Computed values

monoclinic ordered Sr₃Si₀.₇₅Ge₀.₂₅O (Pm), uniaxially strained by -3% along [001] by PET-OMat-S (machine-learned potential) → volume 25.7 Å³/atom
monoclinic Cr₂Hf₂C₃ (C2/m) by DFT-PBEsol → volume 11.4 Å³/atom
monoclinic Mn₃AlTe₆ (Pm), at 3 GPa by DFT-PBEsol → volume 23.7 Å³/atom
tetragonal Zn₂PbTe₄ (I-42m) by DFT-PBEsol → volume 30.9 Å³/atom
tetragonal Nb₅MoCo₄ (P4/mmm) by DFT-r2SCAN (remark: doubtful: a missing or small moment may come from starting with too little spin, or none) → volume 14.6 Å³/atom
monoclinic C₈H₈N₂O₂ (C2/c), at 3 GPa by HSE06+D3 → volume 8.0 Å³/atom; vs measured: C8H8N2O2 (C2/c) at ambient pressure: volume 9.38 Å³/atom (133 K, diffraction)
rhombohedral Fe₃Sn₂ (R-3m) by DFT-PBEsol → volume 15.5 Å³/atom
BaSbTe2F (P4/mmm) by DFT-r2SCAN → volume 31.6 Å³/atom